Q: What does SevenNet-l3i5 (machine-learned potential) give for dicopper sulfide (Cu$_2$S) [Cmcm, orthorhombic]?
A: The bulk modulus is 41 GPa.

Q: What does DFT (PBEsol) give for Sn$_4$Si$_4$C$_5$Ge$_3$ [Pm, monoclinic] ((100)-plane biaxial strain: -1.5%) (remark: doubtful)?
A: The energy relative to the unstrained cell is 5.631 meV/atom.

Task: estimate the DFT (PBEsol) result for 8H-SiC [P63mc] (started as P63mc).
Answer: volume 10.4 Å³ per atom
As measured, it has a volume of 10.34 Å³/atom (8-layer polytype, diffraction).

Task: estimate the rev-vdW-DF2 result for Ca2SnPBr3 [P4/mmm].
Answer: volume 29.1 Å³ per atom

Q: What does r2SCAN meta-GGA give for a sheet of InGaSe2 (+0.75% biaxial strain in its plane)?
A: The calculated band gap is 1.78 eV.

Task: estimate the PET-OMat-S (machine-learned potential) result for IrSTe [Cm, monoclinic].
Answer: lowest optical phonon at the zone centre (negative if imaginary) 65.53 cm⁻¹

Task: estimate the GFN1-xTB (tight binding) result for silver monochloride (AgCl) [P6$_3$mc, hexagonal].
Answer: calculated smallest direct gap 2.659 eV
Experiment gives AgCl (phase not stated) a smallest direct gap of 5.46 eV (4.2 K, exciton peak plus binding energy, optical absorption).

Task: estimate the DFT (PBEsol) result for MgCdSe$_2$ [R3m, rhombohedral] ((10$\bar{1}$0)-plane biaxial strain: -0.5%).
Answer: volume 27.1 Å³ per atom